DFT results

compound, space group, system, functional, remark, V/N [Å3/atom], experiment
Mg4In3Ga, P4/mmm, -, PET-OMat-S (machine-learned potential), -, 22, -
orthorhombic Fe5Pt4Ni, Pmmm, -, r²SCAN+rVV10, -, 13, -
monoclinic BaSrIn4O8, Pm, at 8 GPa, r2SCAN meta-GGA, -, 14, -
Rb4AgH5, R-3m, -, HSE06 hybrid DFT, -, 22, -
Si5Ge6C, Pm, at 6 GPa, GGA-PBEsol, -, 18, -
TiCoNi2, P4/mmm, -1% biaxial strain in the (001) plane, SevenNet-l3i5 (machine-learned potential), -, 12, -
trigonal Nb2MoReSe8, P3m1, -, GFN1-xTB (tight binding), doubtful: it relaxed to a cell whose proportions differ from the given one's by over 8%, 19, -
monoclinic BaO6, C2/c, -, GGA-PBEsol, -, 15, -
monoclinic Na2TlFeO4, P2/m, -, GGA-PBEsol, -, 12, -
orthorhombic BaTi2O5, Pnma, "(100) biaxial strain, ε = +1.5%", MACE-MPA-0 (machine-learned potential), -, 14, "unstrained BaTi2O5 (C2): volume 12.70 Å³/atom (293 K, diffraction)"
PdSe2, Fd-3m, -, rVV10, -, 24, PdSe2 (Pbca): volume 21.20 Å³/atom (diffraction)
triclinic Ag4SiGeS6, P1, uniaxial strain ∥ [100]: -2%, GGA-PBEsol, -, 21, -
orthorhombic AgInSe2, Imma, -, r2SCAN meta-GGA, -, 22, AgInSe2 (I-42d): volume 27.00 Å³/atom (diffraction)
monoclinic Pb4Cd2Se3Te3, Cm, at 1.5 GPa, GGA-PBEsol, -, 28, -
W2NbS5Te, P3m1, -, optB88-vdW, -, 20, -
monoclinic Pt2BiSbAs2, P2_1, -, PET-OMat-S (machine-learned potential), -, 22, -
HfNbS3Te, P3m1, -, r²SCAN+rVV10, -, 23, -
delafossite LaCuO2, R-3m, -, PET-OMat-S (machine-learned potential), -, 18, volume 18.10 Å³/atom (diffraction)
La4As2SSe2, C2/m, -, CHGNet 0.3.0 (machine-learned potential), -, 30, -
monoclinic Y5Nb2O12, C2/m, "(001) biaxial strain, ε = -2%", GGA-PBEsol, -, 13, -
TaB2, R-3m, -, r2SCAN meta-GGA, -, 10, TaB2 (P6/mmm): volume 8.81 Å³/atom (diffraction)
rhombohedral In7P2As4Sb, R3m, at 4 GPa, r2SCAN meta-GGA, -, 27, -
orthorhombic Ag2AsOF5, Imm2, "(001) biaxial strain, ε = -1%", GGA-PBEsol, -, 17, -
monoclinic Cd5Mg3S7Te, Cm, -, HSE06 hybrid DFT, -, 25, -